BiInPd2Sn (space group C2/m) was studied in MACE-MPA-0 (machine-learned potential), where its lowest zone-centre optic mode frequency (negative when imaginary) equals 38.44 cm^-1.
Within DFT (LDA), C12H4I4O2S4 (space group P-1) (at 4.5 GPa) is found to have an average volume per atom of 13.2 Å^3/atom. Measurements on C12H4I4O2S4 (P-1) at ambient pressure find a volume of 17.76 Å³/atom (300 K, diffraction).